crystal & symmetry & case & method & remark & result & expt. \\
\hline
Y$_5$Co$_{15}$C$_4$ & #123 & - & DFT-PBE & - & largest spin moment on one atom 1.130 μB & - \\
Cs2HfF6 & P-3m1 & - & revPBE & - & mean electron mass 1.41 m_e & - \\
1T-platinum ditelluride & - & - & DFT-PBE & - & density of states at the Fermi level 0.450 states/eV per atom & - \\
Al$_2$AsSb & #156 & - & PBE+D3 & - & energy of formation -0.28 eV/atom & - \\
W$_5$Mo$_3$ & #3 & - & EAM (force field) & - & shear modulus (Hill average) 145.6 GPa; Young's modulus (Hill average) 375.7 GPa; Poisson's ratio (Hill average) 0.290; longitudinal speed of sound in a polycrystal 5.575 km/s; transverse speed of sound in a polycrystal 3.033 km/s; elastic Debye temperature 401.2 K & - \\
TlNbS$_3$ & #62 & - & LAK & - & mean electron mass 0.83 m_e & - \\
AlB2-type MgB2 & P6/mmm & - & DFT-PBE & - & energy of formation -0.13 eV/atom & formation enthalpy = -0.1923 eV/atom (calorimetry) \\
MgZn4S4Se & R3m & - & PW91 & - & calculated band gap 1.65 eV & - \\
Cd$_3$HgZnSe$_5$ & #9 & - & DFT (LDA) & doubtful: it includes the strain energy of another functional's geometry & energy of formation -0.46 eV/atom & - \\
In2Ga3Al3N8 & Pm & - & PET-OMAD-S (machine-learned potential) & - & energy of formation -0.72 eV/atom & - \\
ScBi$_2$FeO$_6$ & #146 & +1% equibiaxial strain in (0001) & SevenNet-0 (machine-learned potential) & - & energy relative to the unstrained cell 1.886 meV/atom; mean in-plane stress, positive in tension 2.215 GPa & - \\
indium(III) arsenide & - & -3% equibiaxial strain in (001) & GFN1-xTB (tight binding) & - & energy relative to the unstrained cell 7.205 meV/atom; mean in-plane stress, positive in tension -1.415 GPa & - \\
Zn$_5$S$_3$Se$_2$ & #160 & - & DFT-PBEsol & - & volume 20.5 Å³/atom & - \\
Zr$_4$TaNbMo$_2$N$_8$ & #42 & - & DFT-PBEsol & - & calculated band gap 0.00 eV & - \\
WFe$_2$B$_4$ & #71 & - & DFT-PBEsol & - & energy of formation -0.42 eV/atom & - \\
MgCuPCl & #25 & - & PBE+D3 & - & density of states within about 0.2 eV of the Fermi level 0.257 states/eV per atom; mean Fermi velocity 4.647 10⁵ m/s & - \\
TlHg3 & Pm-3m & - & DFT-PBE & doubtful & mean Fermi velocity 12.23 10⁵ m/s & - \\
TiSiO4 & Cmmm & - & TPSS & - & hole mass (harmonic mean over directions) 1.762 m_e; shear modulus (Hill average) 150.1 GPa; Young's modulus (Hill average) 376.7 GPa & - \\
Gd2Co7-type La$_2$Ni$_7$ & - & +1% equibiaxial strain in (0001) & PET-MAD-S 1.6 (machine-learned potential) & - & energy relative to the unstrained cell 1.945 meV/atom; mean in-plane stress, positive in tension 2.111 GPa & - \\
HInO$_2$ & #31 & - & HSE06@PBE & - & calculated smallest direct gap 3.479 eV & optical gap = 3.7 eV (at an unstated temperature, by diffuse reflectance, on a powder) \\
Sc$_6$BiSb & #187 & - & PET-OMat-S (machine-learned potential) & - & volume 23.2 Å³/atom & - \\
orthorhombic magnesium germanium nitride & #33 & - & DFT-r2SCAN & - & lattice constant a 5.497 Å; lattice constant b 6.606 Å; lattice constant c 5.171 Å; density 4.419 g/cm³; mean distance to the nearest neighbour 1.910 Å & a = 5.502, b = 6.625, c = 5.184 Å (293 K, powder XRD, on the paper's own axes), density = 4.41 g/cm³ (X-ray density, X-ray powder diffraction) \\
Cu$_2$ScGaO$_4$ & #149 & - & DFT-PBE & - & density 5.197 g/cm³; mean distance to the nearest neighbour 1.910 Å; lattice constant a 5.423 Å; lattice constant c 11.51 Å & - \\
TiIrAl$_2$ & #139 & - & SevenNet-0 (machine-learned potential) & doubtful & lowest optical phonon at the zone centre (negative if imaginary) -75.93 cm⁻¹ & - \\